Simulation summary

Compound & Space group & System & Method & Volume [Å³/atom] & lab value \\
\hline
NaNbO3 & R3c & - & DFT (PBEsol) & 11.9 & volume = 11.93 Å³/atom (84 K, diffraction) \\
double perovskite LiSr2ReO6 & Fm-3m & +3% uniaxial strain along [111] & r2SCAN+SOC & 12.3 & - \\
chalcopyrite copper aluminum telluride & - & - & CHGNet 0.3.0 (machine-learned potential) & 28.0 & - \\
C40 vanadium disilicide & - & (0001) plane strained biaxially by +3% & DFT (PBEsol) & 13.1 & unstrained VSi2 (P6422): volume = 12.82 Å³/atom (diffraction) \\
V5B2Si T2 phase & - & under uniaxial strain of +2.4% in the [100] direction & PET-OMat-S (machine-learned potential) & 11.4 & unstrained V5B2Si (I4/mcm): volume = 11.38 Å³/atom (diffraction) \\
Mg2CdZnO4 & P4/mmm & at 12 GPa & DFT (PBE) & 10.4 & - \\
Co2Fe & P-6m2 & 8 GPa & EAM (force field) & 10.7 & - \\
NbTiSr2O6 & P4/mmm & under uniaxial strain of +2.4% in the [110] direction & DFT (PBEsol) & 12.5 & - \\
Ga5P3As2 & R3m & - & DFT (PBE) & 22.0 & - \\
Al2PtLi & Fm-3m & - & DFT (PBEsol) & 13.8 & volume = 13.44 Å³/atom (diffraction) \\
SnSi2CGe2 & P3m1 & - & PET-OMat-S (machine-learned potential) & 20.0 & - \\
inverse Heusler NiFe2Si & - & 15 GPa & DFT (PBEsol) & 10.1 & - \\